- titania(B), (001)-plane biaxial strain: -3%, cell clamped out of plane: SevenNet-0 (machine-learned potential) total energy per atom referenced to zero strain 29.88 meV atom⁻¹, mean in-plane stress σ∥ (positive = tensile) -13.91 GPa
- WGePt (I4mm, #107): PW91 near-Fermi-level density of states (DOS, window half-width ≈ 0.2 eV) 0.581 states/eV per atom, Fermi-surface average of vF 4.124 10⁵ m/s
- AlScN₂ (P4/mmm, #123): DFT (LDA) C33 434.3 GPa, C44 207.6 GPa
- NaLiAsPN4 (I-4), -0.75% uniaxial strain along [001]: DFT-PBEsol (remark: doubtful) harmonic average of the effective mass of holes over crystal directions 1.341 m_e
- TaW2N3 (P-6m2): DFT (LDA) volume per atom 10.0 Å^3/atom
- monoclinic zirconium dioxide, +3% equibiaxial strain in (001): DFT-PBEsol total energy per atom referenced to zero strain 24.33 meV atom⁻¹, mean in-plane stress σ∥ (positive = tensile) 10.86 GPa
- Pd₄GeGa (P6̄m2, #187): MACE-MPA-0 (machine-learned potential) (remark: without LO-TO splitting) ω_max(Γ) 210 cm⁻¹
- Ni₃Pt₂Fe₅ (P4/mmm, #123), +1% equibiaxial strain in (001): DFT (r2SCAN) near-Fermi-level density of states (DOS, window half-width ≈ 0.2 eV) 0.677 states/eV per atom, spin polarisation in the vicinity of the Fermi level -56.62 %, maximum atom-resolved spin moment 3.106 μB
- Al₃CuNiRh (Amm2, #38): PET-OMat-S (machine-learned potential) ΔEf -0.65 eV atom⁻¹
- InGaMgO₄ (Imma, #74): MACE-MPA-0+D3(BJ) (machine-learned potential) Voigt–Reuss–Hill shear modulus 67.62 GPa, E_Hill 176.8 GPa
- Sr₂TeCl₂ (Ibam, #72): PET-MAD-S 1.6+D3(BJ) (machine-learned potential) ΔEf -2.38 eV atom⁻¹
- BiScO₃ (bismuth scandate) (P3m1, #156): MACE-MPA-0 (machine-learned potential) ΔEf -2.37 eV atom⁻¹
- PdPtSi₂ (P2₁/m, #11), (010)-plane biaxial strain: -3%, cell clamped out of plane: PET-OMat-S (machine-learned potential) min. optical phonon freq. at Γ (imag. as negative) 57.53 cm⁻¹
- Cu₂AgCo (Pmm2, #25), -0.8% uniaxial deformation along [001]: DFT-PBEsol (remark: doubtful) mean lateral strain ε_lat 0.260 %
- Hg₂Ca₃ (P4/mbm, #127): DFT-PBE (remark: without LO-TO splitting) ω_max(Γ) 161 cm⁻¹
- SiO2 (P6222), -1.2% biaxial strain in the (10-10) plane: rigid-ion Morse (force field) total energy per atom referenced to zero strain 2.689 meV atom⁻¹, mean in-plane stress σ∥ (positive = tensile) -2.605 GPa
- FeB-type titanium monosilicide (Pnma, #62), -0.75% uniaxial deformation along [001]: DFT-PBE lattice parameter a 6.546 angstrom, b lattice parameter 3.651 angstrom, lattice constant c 4.969 angstrom, calculated density 4.247 g/cm3, ⟨dNN⟩ 2.479 angstrom, shortest center-to-vertex distance in the Si coordination polyhedron 2.403 angstrom [observed: TiSi (Pnma): a = 6.55, b = 3.64, c = 4.99 Å (published cell of synthetic TiSi, on the paper's own axes); unstrained TiSi (Pnma): density 4.32 g/cm³ (X-ray)]
- HfZr2TiO8 (I-42m), +3% uniaxial strain along [100]: DFT-PBEsol volume per atom 11.0 Å^3/atom
- NbSe₂ (niobium diselenide), 2D sheet, in-plane uniaxial ε = +0.5%, ⊥ shortest lattice translation: DFT-PBE workfunction 5.54 eV
- BiIn2SbTe6 (R3m), +2% biaxial strain in the (001) plane, other dimensions held: PBE+D3(BJ) (remark: doubtful: the gap is so narrow that the bands may be crossed or inverted) computed energy band gap 0.11 eV
- layered LCO (R3̄m, #166): DFT-PBEsol (remark: doubtful) static εr 16.2
- AgIn (P-6m2), +2.25% uniaxial strain along [11-20], other dimensions held: DFT-PBE min. optical phonon freq. at Γ (imag. as negative) 63.02 cm⁻¹
- SnSi₃Ge₄ (P4̄3m, #215): PET-OMat-S (machine-learned potential) Voigt–Reuss–Hill shear modulus 43.68 GPa, E_Hill 106.5 GPa, C11 105.7 GPa, C12 41.77 GPa, C44 53.85 GPa, Poisson's ratio (Hill) 0.219
- B2 CuPd (Pm-3m), +1% biaxial strain in the (001) plane: SevenNet-0 (machine-learned potential) volume per atom 13.7 Å^3/atom [observed: unstrained CuPd (Pm-3m): volume 13.34 Å³/atom (diffraction)]
- hexagonal close-packed manganese metal, under an applied pressure of 6 GPa: MEAM (force field) H − H_bcc -17.37 meV atom⁻¹
- Si₂GeO₆ (C222, #21), +2.4% strain along [100], no Poisson relaxation: HSE06@PBE computed energy band gap 6.42 eV
- NaKH₄N₂ (Pm, #6), under an applied pressure of 3 GPa: mBJ computed energy band gap 4.85 eV
- In4SbAs3 (P-43m), +3% biaxial strain in the (001) plane, other dimensions held: DFT-PBEsol min. optical phonon freq. at Γ (imag. as negative) 49.68 cm⁻¹
- HTiS₂ (Cmcm, #63): DFT-PBEsol ΔEf -0.98 eV atom⁻¹
- Sn₂SSe₃ (P3m1, #156), under an applied pressure of 1.5 GPa: hybrid DFT (HSE06) computed direct band gap 1.561 eV
- HfTiO₄ (hafnium titanate) (Pmmm, #47), +2% equibiaxial strain in (001): DFT-PBEsol total energy per atom referenced to zero strain 15.46 meV atom⁻¹, mean in-plane stress σ∥ (positive = tensile) 10.66 GPa
- beta-GaSe (P63/mmc): DFT (LDA) volume per atom 23.6 Å^3/atom [observed: volume 24.24 Å³/atom (diffraction)]